Calculated properties

Q: What does GGA-PBEsol give for VTiSi (F4̄3m) (remark: doubtful: the cell is unstable against strain in DFT)?
A: The elastic constant C11 is 79.70 GPa, the elastic constant C12 is 113.1 GPa and the elastic constant C44 is 2.60 GPa.

Q: What does GGA-PBEsol give for MgCuTe₂ (P3m1)?
A: The volume is 28.5 Å³/atom.

Q: What does PBE+D3(BJ) give for niobium disulfide (NbS₂) (P3̄m1) (remark: without LO-TO splitting)?
A: The top optical phonon is 405 cm-1.
In the lab, NbS2 (3-layer polytype, R3m) shows a highest zone-centre phonon of 450 cm⁻¹ (Raman spectroscopy).

Task: estimate the GGA-PBEsol result for a sheet of PtSe2.
Answer: electron affinity 4.37 eV

Task: estimate the revPBE+D3(BJ) result for InB₃N₃As (Pmm2) (remark: doubtful).
Answer: hole mass (harmonic mean over directions) 0.573 m_e

Q: What does PET-OMAD-S (machine-learned potential) give for InGaNSb (P3m1) (remark: without LO-TO splitting)?
A: The top optical phonon is 523 cm-1.

Task: estimate the PBE+D3(BJ) result for Hg₂PCl (P3m1).
Answer: energy of formation -0.12 eV/atom

Q: What does LDA give for ordered Sr₀.₅Ba₀.₅PbS₃ (I4̄2m)?
A: The volume is 27.3 Å³/atom.

Task: estimate the rigid-ion Morse (force field) result for scandium oxide (Sc₂O₃) (R3̄c) (at 15 gigapascals).
Answer: volume 11.1 Å³/atom
Experiment gives Sc2O3 (Ia-3) at ambient pressure a volume of 11.92 Å³/atom (diffraction).

Task: estimate the SCAN result for WMoN2 (P-6m2) (P-6m2 order with 12% unlike pairs).
Answer: density of states within about 0.4 eV of the Fermi level 0.438 states/eV per atom

Task: estimate the MACE-MPA-0 (machine-learned potential) result for V2HF (P-4m2) (remark: doubtful: it relaxed to a cell whose proportions differ from the given one's by over 8%).
Answer: volume 13.6 Å³/atom

Q: What does PET-OMAD-S (machine-learned potential) give for YAlN₂ (P4/mmm) (at 3 gigapascals)?
A: The shear modulus (Hill average) is 139.7 GPa, the Young's modulus (Hill average) is 337.3 GPa, the elastic constant C11 is 385.6 GPa, the elastic constant C12 is 87.15 GPa, the elastic constant C13 is 100.0 GPa and the elastic constant C33 is 383.8 GPa.

Q: What does GGA-PBEsol give for ordered In₀.₅GaAl₀.₅O₃ (R3) (+1.12% shear deformation between [0001] and [112̄0])?
A: The mean electron mass is 0.24 m_e.

Q: What does GGA-PBE give for Ca₂SrTi₃O₉ (Amm2) (uniaxial [100] strain of -1.5%)?
A: The mean electron mass is 0.67 m_e.

Task: estimate the PET-MAD-S 1.6 (machine-learned potential) result for AlPN₂ (P6̄m2) (remark: doubtful: it includes the strain energy of another functional's geometry).
Answer: energy of formation 0.01 eV/atom

Q: What does MACE-MPA-0 (machine-learned potential) give for ordered Ta₀.₂Nb₀.₈P (C2/m)?
A: The shear modulus (Hill average) is 64.90 GPa, the Young's modulus (Hill average) is 169.7 GPa, the Poisson's ratio (Hill average) is 0.307, the longitudinal speed of sound in a polycrystal is 5.661 km/s, the transverse speed of sound in a polycrystal is 2.986 km/s and the elastic Debye temperature is 393.3 K.

Q: What does GGA-PBEsol give for ordered Zr₀.₁₂₅Ti₀.₈₇₅N (P2/m) (uniaxial [001] strain of +3.6%)?
A: The density of states within about 0.4 eV of the Fermi level is 0.405 states/eV per atom, the energy relative to the unstrained cell is 15.77 meV/atom and the uniaxial stress, positive in tension is 14.85 GPa.

Q: What does SevenNet-0 (machine-learned potential) give for Ce₂LaO₃ (P3̄m1) (remark: without LO-TO splitting)?
A: The top optical phonon is 350 cm-1.

Q: What does RPBE give for SnGeHfSiO₈ (Imm2)?
A: The hole mass (harmonic mean over directions) is 1.560 m_e.

Task: estimate the MACE-MPA-0 (machine-learned potential) result for TiWN2 (R-3m) (remark: without LO-TO splitting).
Answer: top optical phonon 463 cm-1

Task: estimate the GGA-PBEsol result for NiVAs₂ (Pmn2₁).
Answer: calculated band gap 0.00 eV

Task: estimate the GGA-PBEsol result for SrCaZr2O6 (P4/mmm).
Answer: lowest optical phonon at the zone centre (negative if imaginary) -155.1 cm⁻¹, mean electronic relative permittivity 4.659, long-wavelength refractive index (mean over directions) 2.158 and birefringence (extraordinary less ordinary index) 0.000

Q: What does WC give for La₂MoN₂O₂ (P6̄m2) (remark: doubtful)?
A: The spin polarisation near the Fermi level is -24.78 %.

Task: estimate the PBE+D3(BJ) result for HfSSe (P3m1) (+1% uniaxial strain along [11-20]).
Answer: lowest optical phonon at the zone centre (negative if imaginary) 110.5 cm⁻¹

Task: estimate the LDA result for tin monoxide (SnO) (Pmn2₁) (biaxial ε∥ = +2.4%, (010) plane).
Answer: volume 18.4 Å³/atom
As measured, unstrained SnO (P4/nmm) has a volume of 17.48 Å³/atom (diffraction).

Task: estimate the GGA-PBE result for AgO₂ (Fd3̄m) (in the unit cell of CuO₂) (remark: doubtful).
Answer: density of states within about 0.4 eV of the Fermi level 1.028 states/eV per atom

Task: estimate the GGA-PBE result for cinnabar mercury telluride.
Answer: hole mass (harmonic mean over directions) 0.644 m_e
Experiment gives HgTe (F-43m) a hole mass of 0.5 m_e.

Task: estimate the r²SCAN result for ordered Mg₀.₅Zn₀.₅S₀.₇₅Se₀.₂₅ (P3m1).
Answer: volume 21.9 Å³/atom

Q: What does GGA-PBE give for LaAgO3 (Pm-3m) (at 15 GPa)?
A: The volume is 12.7 Å³/atom.

Task: estimate the PET-OMAD-S (machine-learned potential) result for C15 NbCr₂ (Fd3̄m) (biaxial ε∥ = +2.4%, (001) plane).
Answer: volume 13.7 Å³/atom
When unstrained NbCr2 (Fd-3m) is measured, the volume is 14.13 Å³/atom (diffraction).

Q: What does GGA-PBEsol give for cubic HfO2 (Fm-3m)?
A: The volume is 10.7 Å³/atom.
Measurements on it find a volume of 11.15 Å³/atom (diffraction).

Task: estimate the GGA-PBEsol result for NiAs-type titanium monosulfide.
Answer: energy of formation -1.59 eV/atom
Experiment gives TiS (P63/mmc) a formation enthalpy of -65 kcal/mol (298 K).